Calculations on GeSb2SeTe3 in R3m with rev-vdW-DF2 yield an enthalpy of formation of -0.13 eV/atom.

Calculations on the (10-10) surface of LiAg in P63/mmc (7.6 Å film) with GGA-PBE yield a WF of 3.40 eV.

Calculations on AlGaNP (11-20) in P3m1 (slab thickness = 5.2 Å) with LDA (remark: doubtful: it includes the strain energy of another functional's geometry) yield a surface energy of 0.92 J m⁻².

Calculations on CdGeAs2 in Aem2 with r²SCAN yield a cell length a of 8.429 Å, a b lattice parameter of 8.383 Å and a length of lattice vector c of 11.56 Å.

Calculations on a neutral antimony vacancy (next to 2 Ga and 2 In) in ordered In0.25Ga0.5Al0.25Sb in Pmm2 (biaxially strained by -1.6% in the (001) plane (tetragonal {001}), cell of 32 atoms, relative to the elemental phases) with GGA-PBEsol yield a defect formation energy of 2.20 eV.

Calculations on a neutral aluminum vacancy (site 2 of 2) in ordered In0.5AlGa0.5S3 in R3 (30-atom cell, μi = μi(pure element)) with RPBE+D3 (remark: doubtful: it includes the strain energy of another functional's geometry) yield a defect formation energy of 5.67 eV.

With HSE06@PBE, we obtain for corundum-type Ga2O3 a calculated VBM–CBM gap of 4.00 eV. As measured, Ga2O3 (R-3c) has a band gap of 5.1 eV (α, corundum).

With GGA-PBEsol, we obtain for the (010) surface of HfTiSi2 in Pmn21 (13.3 Å film) a D(E) averaged from about 0.2 eV below to about 0.2 eV above EF of 0.509 states/eV per atom.

With GGA-PBE, we obtain for a neutral germanium-on-platinum antisite defect in NiPtGeSi in P21/m (periodic cell with 32 atoms) an average displacement of first-nearest-neighbor atoms away from the defect site of 0.044 Å and a largest displacement magnitude among host-lattice atoms of 0.351 Å.

With r²SCAN, we obtain for a 2D sheet of 2H-WS2 (number of layers: 1) an ionisation energy of 5.89 eV. Experimentally, WS2 (R3m) has an ionisation energy of 5.74 eV (film, 1 layer).

Calculations on the (110) surface of TiTaSi4 in F222 (6.3 Å film) with PET-OMat-S (machine-learned potential) yield a surface energy of 2.32 J m⁻².

With GGA-PBEsol, we obtain for the (100) surface of KAuS in Cmcm (12.5 Å film) an ionisation energy of 4.51 eV.

Calculations on 2H-NbS2 in P63/mmc with rev-vdW-DF2 yield a calculated VBM–CBM gap of 0.00 eV. In experiments on it, the band gap is 0 eV (a metal, no gap).

Calculations on Al8P4SbAs3 in R3m with GGA-PBEsol yield a calculated VBM–CBM gap of 0.72 eV.

Calculations on a neutral tellurium-on-titanium antisite defect in TiMoSe2Te2 in P3m1 (24-atom cell, μi = μi(pure element)) with r2SCAN+rVV10 (remark: doubtful: it includes the strain energy of another functional's geometry) yield a defect formation energy of 4.20 eV.

Calculations on CuSrBaO2Br (11-20) in R3m (slab thickness = 8.2 Å) with GGA-PBE yield an electron affinity of 1.63 eV.

With GGA-PBEsol, we obtain for a (110) film of CoAl (about 8 Å thick, with Ge for the outermost Al) a WF of 4.94 eV.

Calculations on Al4GeO8 (001) in C2/m (slab thickness = 7.6 Å) with LAK yield an ionisation energy of 6.90 eV.

With LDA, we obtain for a lead-on-indium substitution in ordered In0.25Ga0.75Se0.5S0.5 in P3m1 (1-in-4 replacement) (remark: doubtful: it includes the strain energy of another functional's geometry) an energy of substitution of 1.66 eV.

Calculations on SrCaHfRuO6 in I-4 with rSCAN (remark: doubtful: it includes the strain energy of another functional's geometry) yield a mixing energy relative to Sr2HfRuO6 and Ca2HfRuO6 in the I4/m structure of 5.669 meV atom⁻¹.

Calculations on a neutral sulfur-on-selenium antisite defect (next to 3 W) in W3NbS5Se3 in Cm (24-atom cell, μi = μi(pure element)) with rev-vdW-DF2 (remark: doubtful: it includes the strain energy of another functional's geometry) yield a defect formation energy of -0.67 eV.

With PBE0@PBE, we obtain for SnHfS4 (110) in Imma (slab thickness = 10.4 Å) an ionisation energy of 7.22 eV.

Calculations on a slab cut parallel to the (001) plane of KCl (around 12 angstroms thick, outermost potassium swapped out for gold) with HSE yield a calculated lowest direct bandgap of 2.804 eV.

With MACE-MPA-0 (machine-learned potential), we obtain for ordered Ba0.5Ca0.5TiO3 in P4/mmm an atomic volume of 12.4 Å³/atom.